Simulation summary

[PET-OMat-S (machine-learned potential)] TiCo2Hg (Fm-3m), (110) surface, 6.4 Å film: surface energy σ = 1.45 J/m2
[LDA] NbVO5 (Cc), neutral Nb vacancy, 28-atom cell, from the pure elements (remark: doubtful: it includes the strain energy of another functional's geometry): E_f = 17.87 eV
[HSE06] Ga2S3 (Imm2): calculated bandgap energy = 2.63 eV; vs experimental value: Ga2S3 (α, monoclinic, Cc): optical gap 3.44 eV
[PET-OMat-S (machine-learned potential)] CoPtPdNi (P4mm, no. 99): Hill shear modulus = 83.52 GPa, Hill-averaged Young's modulus = 215.4 GPa, elastic stiffness coefficient c11 = 316.0 GPa, elastic stiffness coefficient c12 = 79.20 GPa, elastic stiffness coefficient c13 = 130.4 GPa, elastic stiffness coefficient c33 = 226.1 GPa
[PBE] Ta2O5 (Pmmn, no. 59), (100) facet, 9.7 Å thin film: surface energy σ = 0.72 J/m2
[PBE] HfZr (P-6m2, no. 187), Mo_Zr, 1 of 18 replaced (remark: doubtful: the average over energy may be far from the value at the Fermi level itself, and can even change the other way): near-Fermi-level density of states (DOS, window half-width ≈ 0.4 eV) = 1.068 states/eV per atom
[PET-OMat-S (machine-learned potential)] TiMoGeSi3 (C2, no. 5): lowest Γ-point phonon frequency excluding acoustic modes (imaginary reported as negative) = 151.2 1/cm
[PET-MAD-S 1.6+D3(BJ) (machine-learned potential)] Ca2NCl (P-3m1), (11-20) surface, 5.4 Å film: surface energy σ = 1.18 J/m2
[PBE0@PBE] CdAl2Se4 (I41/amd, no. 141): calculated max. energy gap near E_F = 3.101 eV, calculated energy gap between occupied and unoccupied states = 3.101 eV; vs experimental value: CdAl2Se4 (I-4): optical gap 2.95 eV (assuming a direct transition, at room temperature, by optical transmittance and reflectance, on a single crystal)
[PBEsol] delafossite CuRhO2 (R-3m, no. 166), (11-20) facet, 9.2 Å thin film: surface energy σ = 1.41 J/m2
[PBEsol] epsilon-Ag3Sn (Pmmn), (100) surface, 9.6 Å film: work function = 4.50 eV
[HSE06@PBE] WSSe (C2/m), sheet, 2 layers: calculated minimum direct energy gap = 1.967 eV; vs experimental value: WSSe (alloy, P63/mmc): optical gap 1.77 eV (1 layer, micro-photoluminescence peak)
[HSE06@PBE] anatase-type SnO2 (I41/amd, no. 141): calculated minimum direct energy gap = 3.697 eV; vs experimental value: SnO2 (rutile, P42/mnm): band gap 3.7 eV
[PBE] Na2ClF (P4/mmm, no. 123): Debye temperature from elastic constants = 358.2 K
[PET-OMat-S (machine-learned potential)] HfZr3N4 (Cmmm, no. 65), Ti_Hf, 1 of 4 replaced: ΔE_sub = 0.39 eV
[PET-OMat-S (machine-learned potential)] TiNb3C2N2 (P-6m2, no. 187): elastic stiffness coefficient c44 = 68.40 GPa